First-principles data

## cotunnite-type SrH2 [Pnma], -1.2% biaxial strain in the (001) plane
SevenNet-0 (machine-learned potential) results
volume per atom: 14.7 Å³/atom
expt.: unstrained SrH2 (Pnma): volume = 14.93 Å³/atom (293 K, diffraction)

## Ti3Cr3Al2C4 [P3m1], on the lattice of Ti3Nb3Al2C4
PBE results
average nearest-neighbor distance: 2.237 angstrom
mean radius of the first coordination shell around the chromium site: 2.086 angstrom

## ruthenium diarsenide [Pnnm, No. 58], in the FeAs2 lattice
PBEsol results
average nearest-neighbor distance: 2.331 angstrom
mean distance d_avg of the 6 nearest atoms from the Ru site: 2.368 angstrom

## AlIn4Sb4As [Imm2, No. 44]
PET-OMat-S (machine-learned potential) results
G_Hill: 20.78 GPa
Hill Young's modulus EH: 53.32 GPa
VRH Poisson's ratio: 0.283
theoretical Vickers hardness (Hv, empirical model): 3.138 GPa
polycrystalline P-wave velocity: 3.648 km/s
vt (polycrystal): 2.008 km/s

## corundum-type indium sulphide, +1.5% (11-20) biaxial strain
HSE06@PBE results
calculated energy gap: 1.32 eV
expt.: unstrained In2S3 (I41/amd): band gap = 2.12 eV (powder, optical characterisation)

## KCoGe3O8 [C2]
PBE+U results
magnetic moment: 0.00 μB per atom

## Al2CuTa [I4/mmm, No. 139]
PBE results
theoretical density: 7.944 g/cm3
average nearest-neighbor distance: 2.695 angstrom
unit-cell edge length a: 3.811 angstrom
unit-cell edge length c: 8.589 angstrom
mean distance d_avg of the 12 nearest atoms from the Cu site: 2.812 angstrom

## Sn2Co3Ag3 [R3m, No. 160], spins antiparallel between neighbouring (10-10) planes
PBE results
magnetic moment: 0.00 μB per atom